Simulation summary

| Crystal | Space group | System | Method | Volume [Å³/atom] | experiment |
|---|---|---|---|---|---|
| calcium gallium nitride (Ca5Ga2N4) | Cmce, no. 64 | - | r²SCAN | 17.4 | - |
| LaLu31O32(O2)16 | Cm, no. 8 | - | r²SCAN | 12.2 | - |
| Nb32CN39 | I4/m, no. 87 | no spin | r²SCAN | 11.3 | - |
| Sr3Co(CN)3 | P63/m, no. 176 | - | r²SCAN | 17.6 | - |
| CuBeGaSe3 | C2221 | - | r²SCAN | 20.2 | - |
| HgC3N2H6Cl2 | Fddd | - | r2SCAN+rVV10 | 11.1 | volume 11.42 Å³/atom (123 K, diffraction) |
| vanadium gallium aluminum carbide (V11Ga8AlC4) | C2, no. 5 | no spin | r²SCAN | 12.1 | - |
| InGeTe | R-3m, no. 166 | - | HSE | 33.0 | - |
| Nb2Se2S | P21/m, no. 11 | - | r2SCAN+D4 | 19.6 | - |
| barium hafnium nitride (BaHfN2) | P4/nmm, no. 129 | - | r²SCAN | 17.9 | - |
| AlSbO3 | R-3 | - | optB86b-vdW | 14.1 | - |
| intermetallic La3MgBi5 | P63/mcm, no. 193 | - | r²SCAN | 30.8 | - |
| rhenium phosphide (ReP3) | Pnma, no. 62 | - | r2SCAN+rVV10 | 15.4 | - |
| strontium copper oxide (SrCu2O4) | P4/mnc, no. 128 | - | r²SCAN | 14.0 | - |
| niobium beryllium boride (Nb3Be2B4) | C2/m, no. 12 | - | r²SCAN | 9.7 | - |
| sodium tantalum nitride (NaTaN2) | I-42d, no. 122 | - | r²SCAN | 15.6 | - |